[r²SCAN] RhCu2Al [P4/mmm]: density of states within about 0.2 eV of the Fermi energy = 0.251 states/eV per atom, mean magnitude of the group velocity on the Fermi surface = 7.124 10⁵ m/s, Drude plasma energy ħω_p averaged over directions = 5.542 eV, in-plane Drude plasma frequency = 6.284 eV, bare c-axis plasma frequency ωp,c = 3.628 eV, orientation-averaged ρλ product = 12.96 10⁻¹⁶ Ω m²
[AM05] IrRh [P-6m2]: mean atomic volume = 13.7 Å3/atom
[HISS] MoRuNiAl [F-43m], on the lattice of TiRuNiAl (remark: doubtful; without LO-TO splitting): highest-frequency Γ mode without LO–TO splitting = 340 cm-1
[HSE] VPdGa2 [P4/mmm]: K0 = 165 GPa
[HSE06+BSE] Si2N2O [Cmc21]: BSE refractive index at 589 nm = 1.919 [observed: refractive index 1.74 (sinoite, at 589 nm, least principal value)]
[rev-vdW-DF2] SnS [Cmc2_1]: mean atomic volume = 24.7 Å3/atom [observed: SnS (Pnma): volume 24.19 Å³/atom (diffraction)]
[r²SCAN] In2Ga2P3Sb [Cmm2]: hole effective mass (harmonic mean over directions) = 0.122 m_e
[r²SCAN+rVV10] paramontroseite VO2: magnetization M = 0.33 Bohr magnetons per atom
[r²SCAN+rVV10] ScRhFeCd [F-43m]: magnetization M = 0.60 Bohr magnetons per atom
[SCAN] CrAl2Ga2 [Fmmm]: ΔEf = -0.04 eV atom⁻¹
[HSE06+D3(BJ)] Sr2SCl2 [P-3m1]: lowest zone-center optical phonon frequency (negative if imaginary) = 84.23 cm-1
[r²SCAN] Sc3Ru2Ir [P4/mmm]: e-ph resistivity at 300 K (I ∥ ab) = 5.354 μΩ cm, e-ph resistivity at 300 K (I ∥ c) = 4.785 μΩ cm, λe-ph = 0.222, mean free path of electrons at 300 K = 18.31 nm
[r²SCAN-L] TaSi [Pnma]: mean atomic volume = 15.2 Å3/atom
[r²SCAN-L] NbTiC2 [P4/mmm]: mean atomic volume = 10.8 Å3/atom
[HSEsol] MgZnO2 [I41/amd]: calculated Eg = 3.86 eV [observed: MgZnO2 (alloy, P63mc): band gap 4.5 eV (film)]
[TASK] Li2LaRhO4 [P2/m] (remark: doubtful): hole effective mass (harmonic mean over directions) = 3.873 m_e
[SevenNet-l3i5 (machine-learned potential)] Hg2Zn3S5 [R3m], -1% uniaxial strain along [11-20] (remark: without LO-TO splitting): highest-frequency Γ mode without LO–TO splitting = 315 cm-1
[PET-OMAD-S (machine-learned potential)] CuSnBi [P6_3mc]: elastic stiffness constant C44 = 17.14 GPa, Voigt-Reuss-Hill Poisson ratio ν_VRH = 0.378, longitudinal wave velocity of the polycrystalline aggregate = 2.870 km/s, shear sound speed (polycrystalline) = 1.272 km/s, Debye temperature from elastic wave velocities = 148.4 K
[PET-OMAD-S (machine-learned potential)] In3GaP3Sb [Pmm2]: Debye temperature from elastic wave velocities = 260.0 K
[r²SCAN+D3(BJ)-ATM] ZrS2Br2 [C2/m] (remark: without LO-TO splitting): highest-frequency Γ mode without LO–TO splitting = 557 cm-1
[GGA-PBEsol] PdIn [Pm-3m], +1% biaxial strain in the (111) plane: density of states within about 0.2 eV of the Fermi energy = 0.354 states/eV per atom, mean magnitude of the group velocity on the Fermi surface = 9.875 10⁵ m/s, ΔE vs. the undeformed cell = 1.743 meV/atom, average in-plane normal stress (+ tensile, − compressive) = 1.935 GPa
[GGA-PBEsol] WAu3 [Pmmm], on the lattice of WPt3: lowest zone-center optical phonon frequency (negative if imaginary) = 66.97 cm-1
[PBE0] BaCu2GeSe4 [I222], +0.75% biaxial strain in the (001) plane: ΔE vs. the undeformed cell = 0.617 meV/atom, average in-plane normal stress (+ tensile, − compressive) = 0.500 GPa
[AM05] RbHgBiBr3Cl3 [P1]: mean atomic volume = 37.8 Å3/atom